Calculated properties

Task: estimate the DFT (PBEsol) result for intermetallic CoFe (space group R-3m, #166).
Answer: mean atomic volume 10.9 Å³ per atom
Experimentally, CoFe (Pm-3m) has a volume of 11.66 Å³/atom (diffraction).

Task: estimate the DFT (PBEsol) result for Hf4Sb2AsP (space group P-3m1).
Answer: mean atomic volume 20.5 Å³ per atom

Task: estimate the SevenNet-0 (machine-learned potential) result for Ruddlesden-Popper Sr3Fe2O6 (remark: not the ground state).
Answer: mean atomic volume 14.4 Å³ per atom

Task: estimate the MACE-MPA-0 (machine-learned potential) result for YScTaNbO8 (space group P2, #3).
Answer: mean atomic volume 12.6 Å³ per atom

Task: estimate the DFT (PBEsol) result for barium tantalum niobium oxide (Ba5Ta3NbO15) (space group P3m1, #156).
Answer: mean atomic volume 14.1 Å³ per atom

Q: What does HSE06 hybrid DFT give for Hf3Zr2ScCoBi2 (space group Ama2, #40)?
A: The mean atomic volume is 21.5 Å³ per atom.

Q: What does DFT (PBEsol) give for nickel tungsten phosphide (NiWP2) (space group P6_3/mmc, #194)?
A: The mean atomic volume is 13.2 Å³ per atom.

Task: estimate the r2SCAN meta-GGA result for Al8SiCN4S2 (space group Amm2, #38).
Answer: mean atomic volume 13.8 Å³ per atom

Q: What does HSE06 hybrid DFT give for yttrium scandium bismuth telluride (Y2Sc2BiTe3) (space group Cmmm, #65)?
A: The mean atomic volume is 27.7 Å³ per atom.

Q: What does SevenNet-0 (machine-learned potential) give for PdZn8 (space group I4/mmm)?
A: The mean atomic volume is 14.8 Å³ per atom.

Task: estimate the r2SCAN meta-GGA result for YAlO3 perovskite.
Answer: mean atomic volume 10.2 Å³ per atom
Measurements on YAlO3 (P63/mmc) find a volume of 12.34 Å³/atom (diffraction).

Q: What does DFT-LDA give for Mg3ZnC4N8 (space group R-3m)?
A: The mean atomic volume is 10.4 Å³ per atom.

Task: estimate the HSE06 hybrid DFT result for Hf3Au4 (space group I4/mmm).
Answer: mean atomic volume 18.9 Å³ per atom

Task: estimate the DFT (PBEsol) result for intermetallic Co4MnAlGa2 (space group P4/mmm, #123).
Answer: mean atomic volume 11.3 Å³ per atom

Task: estimate the HSE06 hybrid DFT result for lithium titanium fluoride (Li2TiF6) (space group P-31m, #162).
Answer: mean atomic volume 10.2 Å³ per atom
As measured, Li2TiF6 (P42/mnm) has a volume of 10.64 Å³/atom (diffraction).

Q: What does r2SCAN+D3(BJ)-ATM give for yttrium lutetium scandium oxide (Y2LuScO6) (space group P2_1/c, #14)?
A: The mean atomic volume is 12.8 Å³ per atom.

Task: estimate the DFT (PBEsol) result for intermetallic Hf2AgZn2 (space group P4/mbm, #127).
Answer: mean atomic volume 17.4 Å³ per atom

Q: What does DFT (PBEsol) give for intermetallic V5Ru (space group Cmmm, #65)?
A: The mean atomic volume is 13.0 Å³ per atom.

Task: estimate the SevenNet-l3i5 (machine-learned potential) result for Eu2CoRu3Si4 (space group C222).
Answer: mean atomic volume 17.2 Å³ per atom

Q: What does PET-OMAD-S (machine-learned potential) give for ordered PbS0.75Se0.25 (space group Pmmn, #59)?
A: The mean atomic volume is 26.4 Å³ per atom.

Q: What does DFT (PBEsol) give for rutile SnO2 (space group P42/mnm)?
A: The mean atomic volume is 12.2 Å³ per atom.
In experiments on it, the volume is 11.91 Å³/atom (diffraction).

Q: What does DFT (PBEsol) give for intermetallic Au2Ga2Sn (space group P6_3/mmc, #194)?
A: The mean atomic volume is 20.1 Å³ per atom.

Q: What does DFT (PBEsol) give for Zr3Pt2Ni (space group P21/m)?
A: The mean atomic volume is 17.9 Å³ per atom.

Task: estimate the r2SCAN+D3(BJ) result for strontium zinc oxide (Sr2Zn3O5) (space group Immm, #71).
Answer: mean atomic volume 12.7 Å³ per atom

Task: estimate the SevenNet-0+D3(BJ) (machine-learned potential) result for Zn4CdS4Se (space group I-4).
Answer: mean atomic volume 21.1 Å³ per atom

Q: What does DFT (PBEsol) give for intermetallic Nb2Mo3 (space group P4/mmm, #123)?
A: The mean atomic volume is 16.1 Å³ per atom.

Q: What does MACE-MPA-0 (machine-learned potential) give for manganese iron boride (Mn3FeB4) (space group Pm, #6)?
A: The mean atomic volume is 7.9 Å³ per atom.

Task: estimate the DFT (PBEsol) result for Yb4H4BrCl3 (space group I4mm) (remark: doubtful: it relaxed to a cell whose proportions differ from the given one's by over 8%).
Answer: mean atomic volume 16.1 Å³ per atom

Task: estimate the r2SCAN meta-GGA result for indium tantalum oxide (InTaO4) (space group Cmmm, #65).
Answer: mean atomic volume 12.4 Å³ per atom
Experimentally, InTaO4 (P2/c) has a volume of 11.98 Å³/atom (diffraction).

Task: estimate the r2SCAN meta-GGA result for YTlSeTe (space group P-6m2, #187).
Answer: mean atomic volume 31.9 Å³ per atom

Task: estimate the r2SCAN+rVV10 result for intermetallic ZrRuCoAl (space group Imm2, #44).
Answer: mean atomic volume 14.4 Å³ per atom

Q: What does MACE-MPA-0 (machine-learned potential) give for magnesium zinc vanadium oxide (MgZnVO4) (space group Imma, #74)?
A: The mean atomic volume is 11.0 Å³ per atom.